Simulation summary

Compound & Symmetry & Case & Method & Remark & Result & experiment \\
\hline
Ge2 Nb3 Si1 Ti3 & P-62m & - & LDA & - & cell volume per atom 15.5 Å³ per atom & - \\
Br6 Ni1 Sr1 & R-3m & - & PBEsol & - & elastic constant C33 62.06 GPa; elastic constant C44 20.58 GPa; Hill-averaged Poisson ratio 0.265; aggregate compressional wave velocity VP 2.500 km s⁻¹; polycrystalline shear wave velocity 1.413 km s⁻¹; ΘD (elastic) 153.8 K & - \\
LiI (lithium iodide) & P-3m1 & +1% uniaxial strain along [1-100] & rev-vdW-DF2 & without LO-TO splitting & ω_max(Γ) 294 cm^-1 & LiI (Fm-3m): highest zone-centre phonon 144 cm⁻¹ (film, far-infrared transmission) \\
Al1 Rh1 & I4₁/amd & - & PBEsol+DMFT & - & largest local d moment surviving at long times in the paramagnet 0.098 Bohr magnetons; largest equal-time local magnetic moment of any d shell 1.142 Bohr magnetons; quasiparticle mass enhancement 1.139 & - \\
MgBeSi2As4 & I-4 & - & LDA & - & formation enthalpy -0.21 eV/atom & - \\
Co4 Mg1 Zr1 & F-43m & - & EAM (force field) & without LO-TO splitting & ω_max(Γ) 362 cm^-1 & - \\
Al1 Ge2 In1 & P4/mmm & - & PBEsol & without LO-TO splitting & ω_max(Γ) 202 cm^-1 & - \\
Al2 In2 N3 P1 & Cm & +1.5% uniaxial strain along [001] & r²SCAN & - & lowest optical-branch frequency at the BZ center (negative for an imaginary mode) 91.46 cm^-1 & - \\
Ga1 In1 Te2 & P4/mmm & at 3 GPa & AM05 & - & cell volume per atom 25.7 Å³ per atom & - \\
Ba2 Pd1 Se1 & R-3m & - & PBEsol & - & cell volume per atom 34.1 Å³ per atom & - \\
Ag1 Sn1 Sr1 & Imm2 & - & PBEsol & - & formation enthalpy -0.56 eV/atom & - \\
α-N & Pa-3 & at 1 GPa & r²SCAN+D4 & - & cell volume per atom 18.0 Å³ per atom & - \\
Rh1 Ti1 Zn1 & P4mm & - & r²SCAN & - & cell volume per atom 14.5 Å³ per atom & - \\
Au3 Cd2 Si1 & R-3m & - & LDA & - & N(E) within ~0.2 eV of EF 0.383 states/eV per atom & - \\
SiGe & P-6m2 & +0.5% biaxial strain in the (0001) plane & r²SCAN & - & a-axis length 3.925 Å; unit-cell edge length c 6.444 Å; density 3.890 g/cc; average nearest-neighbour interatomic distance 2.385 Å; minimum first-shell distance around Ge 2.405 Å; maximum first-shell bond length around germanium 2.469 Å & - \\
Ga2Te5 & I4/m & - & HSE12 & - & lowest optical-branch frequency at the BZ center (negative for an imaginary mode) 65.92 cm^-1 & - \\
Hf2Mo2C3N & Pmmm & - & PET-OMAD-S (machine-learned potential) & - & cell volume per atom 11.1 Å³ per atom & - \\
B1 Ir6 Y2 & Fm-3m & - & SevenNet-l3i5 (machine-learned potential) & - & cell volume per atom 15.7 Å³ per atom & - \\
Ba1 Hf1 O8 P2 & P-3m1 & - & r²SCAN+rVV10 & doubtful & hole effective mass (harmonic mean over directions) 2.776 m0 & - \\
S2 Se2 Ti1 Zr1 & P2/m & - & HSE06+D3(BJ) & doubtful: the cell and its end members may not have kept one structure & ZrTiS₄–ZrTiSe₄ mixing energy (P2/m endmembers as reference) 11.54 meV atom⁻¹ & - \\
Cl2 Cs2 I2 Mg1 & I4/mmm & -1.5% uniaxial strain along [100] & SCAN+rVV10 & - & cell volume per atom 35.9 Å³ per atom & - \\
rutile iridium dioxide & - & - & PBEsol & - & cell volume per atom 10.5 Å³ per atom & volume 10.68 Å³/atom (diffraction) \\
Cd3 Se4 Te1 Zn2 & Cm & at 4 GPa & HSE06 & - & a-axis length 21.64 Å; b-axis lattice constant 4.177 Å; unit-cell edge length c 5.951 Å; density 5.849 g/cc; average nearest-neighbour interatomic distance 2.497 Å; minimum first-shell distance around Se 2.423 Å & - \\
F6 Ge1 In1 Li1 & P312 & - & LC-ωPBE & - & calculated minimum direct band gap 10.16 eV; isotropic shear modulus μ (Hill approximation) 10.39 GPa; VRH Young's modulus 27.60 GPa; elastic constant C11 46.00 GPa; elastic constant C12 20.53 GPa; elastic constant C13 16.08 GPa & - \\